DFT results

| crystal | symmetry | system | functional | remark | result | experiment |
|---|---|---|---|---|---|---|
| ZnIn2 | I4/mcm, No. 140 | - | DFT (PBE) | - | cell volume per atom 23 A^3/atom | - |
| alpha-NaS | P-62m | (10-10) surface, 11.1 Å film | DFT (PBE) | - | calculated E_gap 0.3 eV | - |
| AuCrS2 | R-3m, No. 166 | neutral Cr-on-Au antisite, 32-atom simulation cell, with respect to the elemental phases | SevenNet-l3i5 (machine-learned potential) | - | formation energy 0.6 eV | - |
| TiTaAl4 | Amm2, No. 38 | (010) slab, d_slab = 5.8 Å | r2SCAN meta-GGA | - | DOS near E_F (about ±0.2 eV) 0.531 states/eV per atom | - |
| Pt3Te2Se2S2 | P1, No. 1 | - | r2SCAN meta-GGA | doubtful: it includes the strain energy of another functional's geometry | heat of formation -0.4 eV/atom | - |
| Pt4GeSi | C2/m, No. 12 | neutral Pt-on-Ge antisite, periodic cell with 24 atoms | r2SCAN meta-GGA | - | DOS near E_F (about ±0.4 eV) 0.366 states/eV per atom | - |
| Ba2CoNiO5 | P4/mmm | - | DFT (PBE) | - | cell volume per atom 14 A^3/atom | - |
| TiMoGe2Si2 | F222, No. 22 | - | SevenNet-0 (machine-learned potential) | without LO-TO splitting | maximum zone-center phonon frequency (no LO-TO splitting) 319 cm-1 | - |
| BaCr2As2 | I4/mmm, No. 139 | - | DFT (PBE) | not the ground state | total magnetic moment per atom 0.9 μ_B/atom | - |
| CdZnO2 | P-4m2, No. 115 | - | HSE06 hybrid DFT | - | calculated E_gap 1.5 eV | - |
| MgAl4 | C2/m, No. 12 | (001) slab, d_slab = 18.7 Å | DFT (PBEsol) | - | surface energy 1.2 J/m^2 | - |
| Hf4Ni4PbSi3 | P-43m, No. 215 | neutral Ni-on-Hf antisite (site 2 of 2), periodic cell with 24 atoms | DFT-LDA | doubtful: the moment doesn't fit the electron count, so bands are partly filled on this k-mesh | total magnetic moment per cell 2.108 μ_B; largest atomic spin magnetic moment 0.757 μ_B | - |
| CoNi3Si8 | Cmmm, No. 65 | Ag replacing Ni (site 1 of 2), 1 out of 6 | r2SCAN meta-GGA | - | substitution energy 4.0 eV | - |
| LaBN2 | P-1, No. 2 | neutral B-site vacancy (site 1 of 3), 24-atom simulation cell, with respect to the elemental phases | DFT (PBEsol) | - | formation energy 5.6 eV | - |
| InSb | Pa-3, No. 205 | (001) slab, d_slab = 4.0 Å | DFT (PBE) | - | electron affinity χ 3.7 eV | InSb (F-43m): electron affinity = 4.59 eV |
| W2SSe3 | Pmc21 | sheet, 2 layers | optB88-vdW | doubtful | electron affinity χ 4.3 eV | - |
| Na5InSe4 | P21/m, No. 11 | - | vdW-DF-cx | - | calculated E_gap 1.5 eV | - |
| LaNi2Ge2 | I4/mmm | (100) surface, 6.2 Å film | DFT-LDA | doubtful: it includes the strain energy of another functional's geometry | surface energy 1.6 J/m^2 | - |
| InTe | P-6m2, No. 187 | - | r2SCAN+D3(BJ) | - | cell volume per atom 36 A^3/atom | InTe (Fm-3m): volume = 29.22 Å³/atom (diffraction) |
| SnHgS2 | R3m, No. 160 | two-dimensional (2D) nanosheet, number of layers: 1 | rev-vdW-DF2 | doubtful | work function Φ 5.9 eV | - |
| GaAlNP | P3m1 | (11-20) surface, 7.0 Å film | PBE+D4 | doubtful: it includes the strain energy of another functional's geometry | surface energy 0.7 J/m^2 | - |
| MnFe6 | C2/m, No. 12 | (001) slab, d_slab = 11.3 Å | SevenNet-l3i5 (machine-learned potential) | - | surface energy 2.7 J/m^2 | - |
| Zr3NbW2N6 | Cm | - | MACE-MPA-0 (machine-learned potential) | - | cell volume per atom 12 A^3/atom | - |
| SrCa | P4/mmm, No. 123 | neutral Sr-site vacancy, periodic cell with 32 atoms | r2SCAN meta-GGA | - | average displacement of first-nearest-neighbor atoms away from the defect site -0.049 Å; largest displacement of a host atom 0.197 Å | - |